Relaxed structures from a DFT study of Bi on Al's site in MgAl2O4 (Fd-3m)

They can include metastable forms and reference structures, such as a clean host or a free molecule. Learned potentials proposed many of the starting structures, and made any amorphous part.

A periodic cell (Al23BiMg12O48, charge +2), relaxed in r2SCAN with forces of up to 0.19 eV/Å left:
84
Lattice="-8.0847 -4.0424 4.0424 -4.0424 4.0424 8.0847 -4.0424 8.0847 -4.0424" pbc="T T T"
O -5.906 6.16 -1.925
Al -4.003 6.162 -1.917
O -9.968 3.961 -0.104
O -4.15 6.187 -0.065
O -5.959 7.956 -0.114
Al -2.022 2.022 0.012
Al -8.051 4.043 -0.031
Al -6.062 6.063 0
O -3.922 1.907 0.116
O -6.164 4.171 0.114
O -7.973 5.94 0.064
Mg -7.026 9.147 0.941
Mg -7.049 1.005 1.017
Mg -11.142 5.051 0.983
O -3.924 0.101 1.908
O -10.199 1.923 1.927
O -2.135 1.909 1.915
O -7.978 4.124 1.885
Al -8.12 5.965 1.916
O -6.217 5.967 1.925
Al -2.025 0.009 2.016
Al -4.041 2.022 2.021
Al -6.054 4.033 2.027
O -8.23 7.942 1.978
O -8.166 -0.097 2.145
Al -10.008 0.03 2.117
O -5.947 2.133 2.126
O -4.156 3.942 2.132
O -10.009 6.162 2.116
O -12.229 3.961 2.157
Mg -5.058 -1.005 3.007
Mg -4.98 7.022 2.986
Mg -9.066 3.035 3.059
O -8.205 -1.909 3.92
O -4.158 2.135 3.927
O -5.951 3.927 3.935
O -8.231 6.022 3.893
O -10.147 7.942 3.895
O -9.98 -0.097 3.958
Al -8.082 0 4.043
Al -6.058 2.021 4.03
Al -4.036 4.042 4.036
Al -10.21 5.965 4.005
Bi -8.081 8.086 4.044
O -6.184 0.098 4.125
Al -12.156 4.043 4.073
O -10.24 4.124 4.147
O -7.961 1.909 4.164
O -12.061 5.94 4.152
O -6.017 8.227 4.188
O -7.935 10.149 4.191
Mg -11.108 1.005 5.076
Mg -7.027 4.997 5.098
Mg -11.184 9.147 5.099
O -8 0.098 5.94
O -10.2 5.967 5.907
Al -6.158 -0.03 5.967
O -6.16 1.87 5.965
O -12.01 4.171 5.961
O -3.932 4.158 5.952
Al -8.095 2.021 6.066
Al -10.098 4.033 6.07
Al -12.125 6.064 6.063
O -7.936 8.227 6.108
O -9.999 2.133 6.178
O -8.19 3.926 6.173
O -14.051 6.16 6.22
O -5.963 6.215 6.162
O -12.239 7.956 6.166
Mg -5.096 3.089 7.029
Mg -9.118 -1.005 7.067
Mg -9.139 7.022 7.145
O -8.197 2.135 7.967
O -9.993 3.942 7.969
O -12.19 6.187 7.974
Al -10.103 2.021 8.084
Al -8.088 4.042 8.089
Al -14.042 6.162 8.122
O -10.216 0.101 8.201
O -12.009 1.907 8.202
O -6.173 4.159 8.193
O -10.21 1.909 9.99
Al -10.109 0.009 10.099
Al -12.113 2.022 10.103

A periodic cell (Al23BiMg12O48), relaxed in r2SCAN:
84
Lattice="-8.0847 -4.0424 4.0424 -4.0424 4.0424 8.0847 -4.0424 8.0847 -4.0424" pbc="T T T"
O -5.911 6.16 -1.932
Al -3.972 6.16 -1.914
O -9.917 3.982 -0.134
Al -8.024 4.043 -0.059
O -5.992 7.955 -0.107
Al -2.022 2.025 0.003
O -7.95 5.908 0.029
Al -6.062 6.064 0
O -4.173 6.22 -0.03
O -3.927 1.903 0.117
O -6.131 4.172 0.107
Mg -7.08 1.011 1.015
Mg -11.173 4.961 0.952
Mg -7.069 9.116 0.973
O -7.949 4.103 1.834
O -8.305 7.859 1.802
O -3.933 0.102 1.914
O -2.137 1.91 1.917
Al -8.151 5.967 1.913
O -6.212 5.968 1.931
Al -2.027 -0.001 2.027
O -10.14 1.989 1.985
Al -4.04 2.021 2.021
Al -6.054 4.043 2.015
Al -10.013 0.073 2.112
O -5.943 2.133 2.124
O -4.147 3.941 2.127
O -10.067 6.096 2.058
O -8.144 -0.111 2.177
O -12.259 3.982 2.208
Mg -5.056 -1.011 3.039
Mg -5.014 7.054 3.028
Mg -9.035 3.123 3.09
O -8.31 5.832 3.815
O -10.323 7.859 3.82
O -8.208 -1.941 3.916
O -4.154 2.14 3.924
O -5.942 3.927 3.931
O -9.948 -0.111 3.98
Al -8.083 0 4.042
Al -6.059 2.018 4.039
Al -4.032 4.042 4.034
Al -10.212 5.967 3.974
Bi -8.082 8.085 4.043
O -6.217 0.111 4.103
Al -12.183 4.042 4.101
O -7.957 1.941 4.168
O -10.29 4.103 4.176
O -12.096 5.908 4.175
O -5.842 8.31 4.264
O -7.855 10.337 4.27
Mg -11.109 1.011 5.045
Mg -7.06 5.012 5.065
Mg -11.151 9.116 5.056
O -8.021 0.111 5.907
O -3.929 4.158 5.943
O -10.193 5.968 5.913
Al -6.152 -0.073 5.972
O -6.153 1.875 5.972
O -12.018 4.172 5.994
Al -8.086 2.018 6.066
Al -10.11 4.043 6.071
Al -12.125 6.064 6.063
O -12.232 7.955 6.133
O -10 2.133 6.181
O -8.194 3.927 6.183
O -14.057 6.16 6.214
O -5.97 6.21 6.154
O -7.861 8.31 6.283
Mg -9.085 -1.011 7.069
Mg -5.063 3.073 7.062
Mg -9.096 7.054 7.111
O -8.2 2.14 7.971
O -9.997 3.941 7.977
O -12.154 6.22 7.952
Al -10.104 2.021 8.085
Al -8.091 4.042 8.093
O -10.21 0.101 8.192
O -12.007 1.903 8.198
O -6.181 4.158 8.196
Al -14.038 6.16 8.153
O -10.208 1.91 9.987
Al -10.098 -0.001 10.098
Al -12.122 2.025 10.103

A periodic cell (Al23BiMg12O48, charge -2), relaxed in r2SCAN with forces of up to 0.13 eV/Å left:
84
Lattice="-8.0847 -4.0424 4.0424 -4.0424 4.0424 8.0847 -4.0424 8.0847 -4.0424" pbc="T T T"
Al -6.086 8.095 -1.983
O -5.909 6.198 -1.935
Al -3.923 6.266 -1.881
O -3.781 4.419 -1.776
O -9.784 4.074 -0.205
Al -7.94 4.041 -0.143
Al -2.012 2.016 -0.009
O -6.056 4.166 0.046
O -7.904 5.887 -0.016
Al -6.061 6.063 -0.001
O -4.219 6.238 0.016
O -6.068 7.96 -0.046
O -3.924 1.909 0.1
Mg -11.243 4.772 0.882
Mg -7.093 1.032 1.011
Mg -7.147 9.092 1.079
O -7.878 4.009 1.701
O -8.342 7.707 1.777
O -3.945 0.107 1.911
O -2.158 1.92 1.916
Al -8.204 5.859 1.877
O -6.214 5.928 1.933
Al -4.04 2.022 2.021
Al -6.038 4.032 1.984
O -10.169 6.018 1.956
Al -10.004 0.151 2.12
O -10.042 2.067 2.083
O -5.923 2.123 2.126
O -4.136 3.936 2.132
O -8.133 -0.111 2.183
O -12.33 4.074 2.34
Mg -5.052 -1.031 3.053
Mg -5.118 7.077 3.105
Mg -8.967 3.311 3.159
O -8.501 5.362 3.623
O -10.346 7.707 3.783
O -8.207 -1.955 3.918
O -4.156 2.134 3.943
O -5.95 3.939 3.931
Al -10.246 5.86 3.92
O -9.942 -0.111 3.991
Al -8.082 0 4.043
Bi -8.08 8.089 4.043
O -6.222 0.113 4.094
Al -6.068 2.027 4.052
Al -4.049 4.043 4.051
O -7.958 1.957 4.168
Al -12.269 4.04 4.184
O -10.425 4.009 4.247
O -12.14 5.886 4.22
O -7.668 10.807 4.457
Mg -11.114 1.032 5.032
Mg -7.142 5.147 4.982
Mg -11.046 9.09 4.978
O -8.031 0.113 5.903
O -10.191 5.927 5.91
Al -6.158 -0.148 5.966
O -6.16 1.858 5.965
O -3.929 4.147 5.952
Al -14.108 8.096 6.039
Al -8.073 2.028 6.057
Al -10.141 4.032 6.088
O -12.079 4.166 6.068
Al -12.125 6.063 6.063
O -12.171 7.96 6.057
O -9.999 2.123 6.202
O -8.193 3.939 6.174
O -14.059 6.199 6.216
O -5.961 6.227 6.165
Mg -9.02 7.077 7.007
Mg -9.072 -1.031 7.073
Mg -4.983 2.942 7.143
O -12.109 6.239 7.906
O -8.181 2.134 7.969
O -9.993 3.936 7.989
Al -10.103 2.021 8.085
Al -8.074 4.043 8.076
O -10.214 0.106 8.18
O -12.025 1.909 8.201
O -6.173 4.147 8.197
Al -14.006 6.266 8.203
O -13.901 4.419 8.344
O -10.209 1.92 9.967
Al -12.134 2.016 10.112

A periodic cell (Al23BiMg12O48, charge -4), relaxed in r2SCAN with forces of up to 0.12 eV/Å left:
84
Lattice="-8.0847 -4.0424 4.0424 -4.0424 4.0424 8.0847 -4.0424 8.0847 -4.0424" pbc="T T T"
Al -6.106 8.106 -1.954
O -5.92 6.239 -1.899
Al -3.914 6.274 -1.857
O -3.623 4.509 -1.568
Al -7.915 4.047 -0.178
O -9.774 4.077 -0.231
O -7.891 5.856 -0.064
Al -2.01 2.011 -0.012
O -6.029 4.151 0.008
Al -6.073 6.071 -0.004
O -6.112 7.992 -0.019
O -3.931 1.92 0.074
O -4.254 6.288 0.055
Mg -11.261 4.711 0.865
Mg -7.141 1.027 0.992
Mg -7.214 9.042 1.233
O -8.505 7.635 1.575
O -7.866 4.018 1.681
Al -8.224 5.867 1.85
O -3.963 0.121 1.905
O -2.165 1.926 1.918
Al -6.035 4.034 1.943
O -10.201 5.91 1.923
O -6.223 5.906 1.893
Al -4.05 2.027 2.014
O -5.934 2.127 2.111
O -10.016 2.186 2.105
O -4.136 3.933 2.121
O -8.102 -0.128 2.22
Al -9.962 0.216 2.168
O -12.358 4.08 2.351
Mg -5.044 -1.015 3.096
Mg -8.958 3.383 3.169
Mg -5.288 7.138 3.157
O -8.519 5.382 3.609
O -10.517 7.632 3.62
O -8.2 -1.988 3.923
O -5.961 3.955 3.916
Al -10.279 5.859 3.901
O -9.896 -0.135 4.032
Al -8.088 0.002 4.037
O -6.279 0.141 4.045
Al -6.084 2.041 4.043
O -4.166 2.133 3.955
Al -4.059 4.048 4.045
Bi -8.105 8.09 4.056
O -7.978 1.992 4.151
Al -12.311 4.053 4.211
O -12.188 5.865 4.233
O -10.451 4.016 4.26
O -7.662 10.799 4.468
Mg -10.888 9.038 4.922
Mg -11.141 1.023 4.964
Mg -7.159 5.203 4.973
Al -6.211 -0.209 5.907
O -8.072 0.136 5.853
O -6.19 1.882 5.935
O -3.928 4.14 5.948
O -10.238 5.899 5.907
Al -8.085 2.038 6.043
O -12.146 7.983 6.017
Al -14.083 8.103 6.023
Al -10.184 4.03 6.091
O -12.123 4.153 6.099
Al -12.133 6.068 6.058
O -10.019 2.12 6.19
O -8.211 3.951 6.166
O -14.032 6.231 6.212
O -5.945 6.212 6.18
Mg -8.971 7.142 6.835
Mg -9.042 -1.016 7.077
Mg -4.982 2.892 7.148
O -12.08 6.276 7.882
O -8.169 2.127 7.962
O -10.005 3.929 7.99
Al -10.111 2.024 8.078
Al -8.082 4.046 8.068
O -10.221 0.119 8.166
O -12.052 1.922 8.197
O -6.179 4.141 8.199
Al -13.989 6.275 8.218
O -13.743 4.501 8.496
O -10.206 1.927 9.965
Al -12.137 2.011 10.116

A periodic cell (Al23BiMg12O48, charge -3, atomic moments summing to 0.7 μB), relaxed in r2SCAN with forces of up to 0.14 eV/Å left:
84
Lattice="-8.0847 -4.0424 4.0424 -4.0424 4.0424 8.0847 -4.0424 8.0847 -4.0424" pbc="T T T"
Al -6.091 8.097 -1.969
O -5.908 6.213 -1.915
Al -3.909 6.268 -1.867
O -3.688 4.461 -1.687
Al -7.922 4.043 -0.161
O -9.774 4.073 -0.216
Al -2.01 2.011 -0.007
O -6.036 4.156 0.029
O -7.895 5.871 -0.036
Al -6.061 6.064 0
O -4.228 6.257 0.035
O -6.087 7.971 -0.03
O -3.926 1.913 0.09
Mg -11.254 4.735 0.871
Mg -7.111 1.028 1.005
Mg -7.179 9.066 1.156
O -7.867 4.012 1.691
O -8.434 7.666 1.686
O -3.949 0.111 1.911
O -2.157 1.921 1.921
Al -8.215 5.86 1.866
O -6.214 5.914 1.913
O -10.188 5.955 1.937
Al -4.04 2.021 2.021
Al -6.032 4.031 1.968
Al -9.977 0.186 2.148
O -10.02 2.13 2.105
O -5.923 2.122 2.121
O -4.132 3.931 2.132
O -8.111 -0.121 2.207
O -12.341 4.073 2.351
Mg -5.046 -1.027 3.071
Mg -5.197 7.104 3.139
Mg -8.954 3.35 3.171
O -8.506 5.367 3.619
O -10.438 7.666 3.691
O -8.204 -1.973 3.921
O -5.953 3.946 3.928
Al -10.258 5.86 3.91
O -9.918 -0.121 4.014
Al -8.082 0 4.042
Al -6.072 2.032 4.049
O -4.155 2.13 3.952
Bi -8.083 8.079 4.04
O -6.247 0.121 4.072
Al -4.051 4.043 4.053
O -7.962 1.973 4.163
Al -12.286 4.042 4.203
O -12.16 5.871 4.23
O -10.434 4.012 4.258
O -7.66 10.801 4.465
Mg -10.969 9.066 4.946
Mg -11.12 1.027 5.014
Mg -7.145 5.174 4.98
Al -6.187 -0.186 5.938
O -8.053 0.121 5.877
O -10.211 5.914 5.91
O -6.175 1.865 5.95
O -3.926 4.139 5.955
O -12.155 7.971 6.038
Al -14.094 8.097 6.034
Al -8.076 2.032 6.054
Al -10.157 4.031 6.093
O -12.096 4.156 6.088
Al -12.125 6.064 6.063
O -10.004 2.122 6.201
O -8.197 3.946 6.173
O -14.039 6.213 6.216
O -5.947 6.219 6.177
Mg -8.986 7.104 6.927
Mg -9.055 -1.027 7.079
Mg -4.978 2.911 7.147
O -12.089 6.257 7.896
O -8.173 2.13 7.97
O -9.993 3.932 7.993
Al -10.104 2.021 8.084
Al -8.072 4.043 8.074
O -10.215 0.111 8.176
O -12.035 1.913 8.199
O -6.171 4.139 8.199
Al -13.991 6.268 8.216
O -13.811 4.462 8.437
O -10.204 1.921 9.968
Al -12.132 2.011 10.115

A periodic cell (Al23BiMg12O48, charge -1, atomic moments summing to 0.7 μB), relaxed in r2SCAN with forces of up to 0.10 eV/Å left:
84
Lattice="-8.0847 -4.0424 4.0424 -4.0424 4.0424 8.0847 -4.0424 8.0847 -4.0424" pbc="T T T"
Al -6.078 8.084 -2.003
O -5.91 6.175 -1.931
Al -3.942 6.205 -1.893
O -3.806 4.346 -1.775
O -9.855 4.021 -0.166
Al -7.984 4.04 -0.103
O -6.033 7.957 -0.083
Al -2.019 2.019 -0.004
O -7.931 5.895 0.002
Al -6.064 6.062 -0.002
O -4.197 6.23 -0.003
O -3.927 1.903 0.109
O -6.096 4.167 0.08
Mg -11.212 4.867 0.912
Mg -7.088 1.018 1.012
Mg -7.107 9.105 1.023
O -7.921 4.06 1.768
O -8.318 7.78 1.783
O -3.941 0.102 1.91
O -2.146 1.911 1.915
Al -8.183 5.92 1.89
O -6.217 5.947 1.929
O -10.085 2.023 2.042
Al -4.041 2.019 2.02
Al -6.049 4.039 2
O -10.126 6.057 1.994
Al -10.017 0.104 2.11
O -5.936 2.127 2.124
O -4.143 3.937 2.129
O -8.141 -0.115 2.177
O -12.289 4.02 2.269
Mg -5.056 -1.021 3.044
Mg -8.999 3.213 3.126
Mg -5.069 7.062 3.063
O -8.411 5.639 3.714
O -10.353 7.774 3.803
O -8.209 -1.95 3.914
O -4.157 2.136 3.931
O -5.951 3.932 3.931
Al -10.237 5.917 3.94
O -9.946 -0.117 3.985
Al -8.083 -0.002 4.041
Al -6.064 2.021 4.044
Al -4.042 4.041 4.041
Bi -8.089 8.081 4.047
O -6.22 0.113 4.097
Al -12.229 4.04 4.142
O -7.959 1.946 4.165
O -10.356 4.059 4.205
O -12.125 5.892 4.194
O -7.758 10.525 4.366
Mg -11.112 1.017 5.035
Mg -7.097 5.076 5.029
Mg -11.101 9.104 5.018
O -8.027 0.112 5.902
O -3.932 4.15 5.948
O -10.198 5.947 5.91
Al -6.152 -0.108 5.971
O -6.159 1.865 5.966
O -12.045 4.166 6.031
Al -14.128 8.085 6.046
Al -8.081 2.02 6.06
Al -10.125 4.039 6.077
Al -12.127 6.062 6.061
O -12.208 7.957 6.093
O -10 2.127 6.188
O -8.194 3.931 6.175
O -14.056 6.176 6.212
O -5.966 6.217 6.158
Mg -9.078 -1.02 7.069
Mg -5.029 3.006 7.095
Mg -9.063 7.06 7.059
O -12.13 6.229 7.929
O -8.193 2.136 7.968
O -9.995 3.936 7.982
Al -10.105 2.019 8.083
Al -8.083 4.04 8.083
O -10.215 0.102 8.183
O -12.018 1.904 8.197
O -6.175 4.15 8.193
Al -14.019 6.204 8.18
O -13.911 4.346 8.318
O -10.21 1.912 9.977
Al -12.129 2.019 10.105

A periodic cell (Al23BiMg12O48, charge +1, atomic moments summing to 0.9 μB), relaxed in r2SCAN with forces of up to 0.17 eV/Å left:
84
Lattice="-8.0847 -4.0424 4.0424 -4.0424 4.0424 8.0847 -4.0424 8.0847 -4.0424" pbc="T T T"
O -5.907 6.159 -1.928
Al -3.987 6.159 -1.916
O -9.944 3.972 -0.117
O -5.974 7.955 -0.113
Al -2.023 2.023 0.006
Al -8.04 4.042 -0.043
O -7.964 5.925 0.047
Al -6.062 6.064 0
O -4.159 6.202 -0.047
O -3.925 1.905 0.117
O -6.149 4.172 0.113
Mg -7.059 1.008 1.017
Mg -11.157 5.012 0.968
Mg -7.044 9.133 0.954
O -3.928 0.101 1.911
O -2.136 1.909 1.915
O -7.966 4.113 1.861
Al -8.136 5.968 1.916
O -6.216 5.968 1.928
O -8.269 7.899 1.875
Al -2.025 0.003 2.02
O -10.169 1.956 1.956
Al -4.04 2.021 2.021
Al -6.055 4.04 2.022
Al -10.011 0.052 2.114
O -5.945 2.134 2.127
O -4.153 3.941 2.131
O -10.04 6.129 2.085
O -8.154 -0.104 2.16
O -12.242 3.972 2.181
Mg -5.057 -1.008 3.019
Mg -4.995 7.037 3.004
Mg -9.051 3.072 3.074
O -8.208 -1.922 3.917
O -4.155 2.138 3.925
O -5.945 3.926 3.933
O -8.273 5.915 3.852
O -10.249 7.899 3.855
O -9.965 -0.104 3.971
Al -8.083 0 4.042
Al -6.057 2.019 4.035
Al -4.034 4.042 4.036
Al -10.209 5.969 3.989
Bi -8.085 8.082 4.04
O -6.2 0.104 4.114
Al -12.169 4.042 4.086
O -7.958 1.922 4.167
O -10.263 4.113 4.159
O -12.078 5.925 4.161
O -5.916 8.271 4.23
O -7.892 10.254 4.233
Mg -11.108 1.008 5.065
Mg -7.042 5.003 5.083
Mg -11.171 9.133 5.08
O -8.011 0.104 5.925
O -3.931 4.159 5.948
O -10.197 5.968 5.909
Al -6.153 -0.052 5.971
O -6.157 1.87 5.968
O -12.012 4.172 5.976
Al -8.089 2.019 6.067
Al -10.102 4.04 6.069
Al -12.125 6.064 6.063
O -9.998 2.134 6.18
O -8.192 3.926 6.179
O -14.053 6.159 6.218
O -5.966 6.215 6.158
O -12.238 7.955 6.151
O -7.895 8.271 6.209
Mg -5.08 3.081 7.044
Mg -9.105 -1.008 7.068
Mg -9.121 7.037 7.13
O -8.2 2.138 7.969
O -9.994 3.941 7.972
O -12.172 6.202 7.966
Al -10.104 2.021 8.085
Al -8.089 4.042 8.091
Al -14.041 6.16 8.138
O -10.213 0.101 8.197
O -12.008 1.905 8.2
O -6.177 4.159 8.194
O -10.21 1.909 9.989
Al -10.105 0.003 10.1
Al -12.118 2.023 10.102

A periodic cell (Al51BiMg26O104, charge +2), relaxed in r2SCAN with forces of up to 0.25 eV/Å left:
182
Lattice="12.1271 4.0424 0 4.0424 0 12.1271 0 -12.1271 4.0424" pbc="T T T"
Mg 9.102 1 1.004
O 1.904 -2.132 1.913
O 9.994 -2.125 1.913
O 4.138 0.069 1.888
O 12.233 0.118 1.925
Al 2.021 -4.035 2.028
Al 8.085 -2.016 2.019
Al 6.066 -0.019 2.018
Al 12.12 2.024 2.027
O 3.933 -4.146 2.134
O 6.176 -1.915 2.129
O 7.969 -0.1 2.131
O 10.203 2.128 2.131
Mg 7.085 -5.041 3.024
Mg 3.029 -1.042 3.031
Mg 11.112 -1.007 3.036
O 6.18 -8.211 3.934
O 12.005 -5.952 3.923
O 3.926 -5.946 3.933
O 2.133 -4.153 3.947
O 10.198 -4.153 3.92
O 7.974 -1.913 3.929
O 6.176 -0.116 3.923
O 12.001 2.122 3.934
Al 8.093 -8.091 4.036
Al 2.016 -6.057 4.026
Al 10.095 -6.067 4.031
Al 4.045 -4.034 4.037
Al 12.088 -4.038 4.005
Al 6.07 -2.029 4.039
Al 8.09 -0.012 4.045
Al 10.099 2.007 4.042
O 4.14 -10.242 4.114
O 1.886 -7.987 4.108
O 9.995 -7.974 4.149
O 12.239 -2.13 4.15
O 1.883 0.069 4.141
O 8.18 -6.176 4.153
O 5.958 -3.942 4.159
O 4.16 -2.131 4.156
O 9.991 0.105 4.157
O 8.192 1.902 4.167
Mg 0.977 -11.15 5.019
Mg 5.112 -7.019 4.982
Mg 9.093 -3.028 5.048
Mg 13.128 1.016 5.046
Mg 5.109 0.94 5.11
O 8.194 -7.967 5.947
O 9.993 -6.178 5.943
O 12.197 -3.944 5.925
Al 4.004 -10.218 5.954
O 5.905 -10.21 5.964
O 3.896 -8.231 6.012
Al 1.911 -8.122 5.951
O 1.919 -6.221 5.959
O 4.166 -3.928 5.952
O 5.957 -2.121 5.953
O 8.184 0.113 5.957
O 10 1.908 5.957
Al 10.104 -8.09 6.057
Al 8.1 -6.059 6.056
Al 6.074 -4.022 6.061
Al 4.043 -2.021 6.064
Al 12.108 -2.015 6.054
Al 10.106 0 6.064
Al 8.104 2.015 6.074
Al 14.138 4.022 6.066
O 2.111 -10.015 6.155
O 12.007 -8.198 6.181
O 6.168 -5.96 6.222
O 7.977 -4.154 6.172
O 2.128 -1.921 6.174
O 10.212 -1.909 6.17
O 3.919 -0.114 6.175
O 12.028 -0.114 6.17
Mg 7.146 -9.154 7.019
Mg 2.976 -4.982 7.018
Mg 11.088 -5.057 7.066
Mg 7.085 -1.016 7.081
O 3.894 -10.158 7.939
O 1.969 -8.231 7.937
Al 1.908 -10.217 8.047
O 10.197 -8.208 7.973
O 8.018 -5.929 7.986
O 6.202 -4.112 7.987
O 3.925 -1.912 7.972
O 12.02 -1.903 7.961
O 10.22 -0.105 7.97
Bi 4.046 -8.083 8.088
Al 12.087 -8.119 8.093
Al 6.176 -5.955 8.123
Al 8.125 -4.009 8.078
Al 10.113 -2.008 8.085
Al 4.039 -0.009 8.091
Al 12.122 0.011 8.082
Al 14.142 2.029 8.089
O 6.119 -7.94 8.233
O 12.193 -6.198 8.185
O 4.191 -6.01 8.23
O 10.015 -3.92 8.197
O 8.211 -2.123 8.193
O 5.952 0.11 8.181
O 14.036 0.116 8.204
O 12.238 1.912 8.198
Mg 9.123 -7.071 9.104
Mg 5.056 -3.001 9.096
Mg 13.068 -2.974 9.15
Mg 9.1 1.006 9.091
O 14.044 -6.168 9.948
O 12.235 -7.974 9.998
O 5.975 -6.155 10.017
O 8.205 -3.929 9.989
O 10.009 -2.128 9.996
O 4.151 0.103 9.994
O 12.243 0.099 9.996
O 14.036 1.915 9.999
Al 12.112 -6.068 10.114
Al 10.108 -4.038 10.113
Al 8.092 -2.024 10.101
Al 6.063 -0.008 10.1
Al 14.147 0.019 10.11
Al 12.127 2.015 10.109
O 6.166 -9.949 10.212
O 8.015 -8.184 10.246
Al 6.174 -8.048 10.219
O 4.189 -7.94 10.161
Al 4.081 -5.953 10.215
O 10.219 -5.95 10.227
O 12.018 -4.161 10.222
O 3.947 -4.112 10.239
O 6.181 -1.91 10.215
O 14.308 -1.918 10.206
O 7.979 -0.118 10.203
O 10.219 2.124 10.214
Mg 11.119 -9.1 11.122
Mg 11.111 -1.001 11.123
Mg 15.155 3.032 11.116
Mg 2.973 -9.151 11.188
Mg 7.109 -5.02 11.151
O 7.974 -9.997 12.02
O 14.254 -8.185 12.011
O 12.032 -5.951 12.017
O 10.217 -4.153 12.021
O 7.979 -1.926 12.008
O 6.179 -0.116 12.01
O 14.261 -0.113 12.011
O 12.013 2.123 12.028
Al 6.068 -10.113 12.144
O 6.2 -8.183 12.062
Al 10.117 -6.061 12.139
O 3.946 -5.928 12.055
Al 12.119 -4.037 12.133
Al 6.064 -2.021 12.128
Al 14.145 -2.013 12.144
Al 8.09 -0.036 12.092
Al 10.11 2.012 12.111
O 4.159 -10.224 12.238
Al 8.124 -8.09 12.165
O 10.014 -7.975 12.25
O 8.207 -6.176 12.248
Al 4.038 -4.007 12.162
O 5.948 -3.926 12.245
O 14.032 -3.917 12.236
O 4.149 -2.117 12.247
O 12.242 -2.123 12.226
O 9.995 0.112 12.243
Mg 13.127 -7.086 13.146
Mg 9.099 -3.033 13.139
Mg 5.055 -7.068 13.167
O 5.947 -10.225 14.037
O 12.234 -3.923 14.031
Al 4.034 -10.115 14.148
O 8.211 -7.971 14.054
O 10.005 -6.174 14.051
Al 8.093 -6.055 14.15
Al 14.134 -4.041 14.144
O 3.917 -8.198 14.243
Al 10.121 -8.087 14.153
O 14.25 -5.954 14.246
O 12.021 -8.205 14.266
O 6.179 -5.944 14.26
Mg 7.072 -9.102 15.13
